Pt₃Cd₃Pb₂ (space group No. 25)
functional: PBEsol
ρ: 13.70 g/cc
average distance from each atom to its closest neighbor: 2.818 angstrom
lattice constant a: 4.307 angstrom
b: 5.996 angstrom
lattice constant c: 6.276 angstrom
average distance from the Pb site to its first coordination shell: 3.150 angstrom

cubic lead hafnate, starting from the Pm-3m structure
functional: PBEsol
volume: 14.0 Å3/atom
experiment: PbHfO3 (Pbam): volume 14.10 Å³/atom (100 K, diffraction)

Al2PSb (space group R3m), -1.6% biaxial strain in the (0001) plane
functional: PBEsol
remark: without LO-TO splitting
highest-frequency Γ mode without LO–TO splitting: 419 cm⁻¹

indium monosulfide (space group No. 58), relaxed from P21/c
functional: SCAN
ΔE (vs. Pnnm phase): -0.04 meV per atom

WMo₃S₈ (space group No. 44), (010) in-plane biaxial strain of +2%, no out-of-plane cell relaxation
functional: vdW-DF-C09
m_e*: 0.62 m₀

MnTe (space group P63/mmc)
functional: LDA (VWN)
remark: doubtful
N(E) within ~0.2 eV of E_F: 0.464 states/eV per atom

bismuth oxide (space group No. 164), at 3 gigapascals
functional: PBE
min. optical phonon freq. at Γ (imag. as negative): 64.50 cm⁻¹

FeSeS (space group No. 31)
functional: PBE
volume: 15.3 Å3/atom